According to GGA-PBEsol, Hf₂S₃Te [#156] (lattice fixed to that of Mo₂S₃Te) has a N(E) within ~0.2 eV of EF of 0.657 states/eV per atom.
According to r²SCAN, CaF2 [Fm-3m] (+0.75% uniaxial strain along [110]) has an average volume per atom of 13.5 Å3/atom. When unstrained CaF2 (Fm-3m) is measured, the volume is 13.50 Å³/atom (100 K, diffraction).
At the PW91 level, titanium [#225] shows an average volume per atom of 17.3 Å3/atom. As measured, Ti (P63/mmc) has a volume of 17.66 Å³/atom (diffraction).
At the MACE-MPA-0 (machine-learned potential) level, sodium gallate [#166] shows an average volume per atom of 10.7 Å3/atom. Experimentally, NaGaO2 (Pna21) has a volume of 13.12 Å³/atom (diffraction).